Benchmark for C6H6BrCuNO4 (P21/c)

Volume: calculated: r2SCAN+rVV10 10.86 Å³/atom | experiment: 11.38 Å³/atom (173 K, diffraction)